ordered Ge0.2Sn0.8S0.4Te0.6 (I4mm) was studied in DFT-r2SCAN, where its volume equals 29.1 Å³/atom. TaSi (P6_3/mmc) was studied in DFT-PBE, where its volume equals 20.9 Å³/atom. Within PET-OMat-S+D3(BJ) (machine-learned potential), double perovskite cesium sodium indium chloride is found to have a volume of 29.6 Å³/atom. SnAl2 (I4/mmm) was studied in PET-OMAD-S (machine-learned potential) (remark: doubtful: it relaxed to a cell whose proportions differ from the given one's by over 8%), where its volume equals 19.9 Å³/atom. Within DFT-r2SCAN, SnSi5C6 (P3m1) (pressurized to 6 GPa) is found to have a volume of 10.9 Å³/atom. Experiment gives unstrained Ni3S4 (Fd-3m) a volume of 15.10 Å³/atom (diffraction). Ni3S4 (trinickel tetrasulfide) (Fd-3m) ((001) in-plane biaxial strain of -1.6%) was studied in SevenNet-l3i5 (machine-learned potential), where its volume equals 14.7 Å³/atom. Within PET-OMat-S (machine-learned potential), HfMoN2 (P-6m2) is found to have a volume of 12.6 Å³/atom. Within DFT-PBEsol, ordered HfVGe0.5Si0.5 (P4mm) is found to have a volume of 15.8 Å³/atom.